Computed values

Ti7Ni6 (space group R-3m), +0.75% biaxial strain in the (0001) plane; MEAM (force field); volume: 14 Å³/atom
YIr2Ge2 (space group P4/nmm); PET-OMat-S (machine-learned potential); volume: 18 Å³/atom
InTlCs2Cl6 (space group P4/mmm); PET-OMAD-S (machine-learned potential); volume: 32 Å³/atom
RuNiF6 (space group P312), [1-100] axis strained uniaxially by -2%; MACE-MPA-0 (machine-learned potential); volume: 12 Å³/atom
CuPt4Ni3 (space group P4/mmm), at a pressure of 5 GPa; DFT (PBEsol); volume: 13 Å³/atom
V2CrRuN4 (space group P3m1); DFT (PBEsol); volume: 9 Å³/atom
Fe3Cd2Ge (space group R-3m); DFT (PBEsol); volume: 14 Å³/atom
wurtzite CuH, (0001)-plane biaxial strain: -1.2%; DFT (PBEsol); volume: 8 Å³/atom; vs expt.: unstrained CuH (P63mc): volume = 8.36 Å³/atom (diffraction)
Ga2In3P4As (space group I-4m2), at a pressure of 3 GPa; HSE06 hybrid DFT; volume: 23 Å³/atom
ZnCu2SiS4 (space group Pmn21); r2SCAN meta-GGA; volume: 18 Å³/atom; vs expt.: volume = 18.26 Å³/atom (296 K, diffraction)
Sn4Ag3Co5Zr4 (space group P-43m); r2SCAN meta-GGA; volume: 17 Å³/atom
Cu2HgSnTe4 (space group I-42m), -1.2% uniaxial strain along [001]; DFT (PBEsol); volume: 29 Å³/atom
Ir2CaBaO8 (space group C2); DFT (PBEsol); volume: 15 Å³/atom
Sr2Pd3ZnGe4 (space group P-4m2), +0.5% uniaxial strain along [001]; r2SCAN meta-GGA; volume: 20 Å³/atom
In2B2PAs3 (space group Cm); r2SCAN meta-GGA; volume: 20 Å³/atom
MoS2 (space group Pa-3), at a pressure of 2 GPa; r2SCAN+rVV10; volume: 17 Å³/atom; vs expt.: MoS2 (R3m) at ambient pressure: volume = 17.61 Å³/atom (diffraction)
Al4BP5 (space group I-4m2); GFN1-xTB (tight binding); volume: 20 Å³/atom
Hg6Cd2S5Te3 (space group P3m1); Stillinger-Weber (force field); volume: 28 Å³/atom
RuMg2H6 (space group Fm-3m), at a pressure of 3 GPa; r2SCAN-L; volume: 8 Å³/atom
RhNi4Al5 (space group P3m1), at 2 GPa; HSE06 hybrid DFT; volume: 13 Å³/atom
W3S2Se4 (space group P3m1); HSE06+D3; volume: 20 Å³/atom
C8H20Cu2I2N4S4 (space group P-1), (010)-plane biaxial strain: +1.5%; r2SCAN+D3(BJ); volume: 12 Å³/atom; vs expt.: unstrained C8H20Cu2I2N4S4 (P-1): volume = 12.75 Å³/atom (296 K, diffraction)
Ca2Sr2SiGe (space group P-4m2); HSE12s; volume: 34 Å³/atom
NiPtHf2Si4 (space group Pm), (001)-plane biaxial strain: -0.75%; PET-OMat-S (machine-learned potential); volume: 15 Å³/atom
CBrN (space group Pmmn); PBEsol+D3(BJ)-ATM; volume: 21 Å³/atom
BeO (space group P42/mnm), -3% uniaxial strain along [100]; DFT (PBEsol); volume: 7 Å³/atom; vs expt.: unstrained BeO (P42/mnm): volume = 6.97 Å³/atom (diffraction)
GeSb4S7 (space group P-3m1); r2SCAN+rVV10; volume: 23 Å³/atom
KCs2AsF6 (space group Fm-3m); PET-MAD-S 1.6 (machine-learned potential); volume: 20 Å³/atom
HfGeO4 (space group Cmmm); LAK; volume: 11 Å³/atom; vs expt.: HfGeO4 (I41/a): volume = 10.34 Å³/atom (diffraction)
VTiZrN3 (space group P-3m1), P-3m1 configuration, 0% heteroatomic pairs; r2SCAN meta-GGA; volume: 10 Å³/atom
PdNi3GeSi3 (space group R3); DFT (PBEsol); volume: 12 Å³/atom
Na3Ba3As2Bi (space group P-62m), at a pressure of 1.5 GPa; MACE-MPA-0+D3(BJ) (machine-learned potential); volume: 30 Å³/atom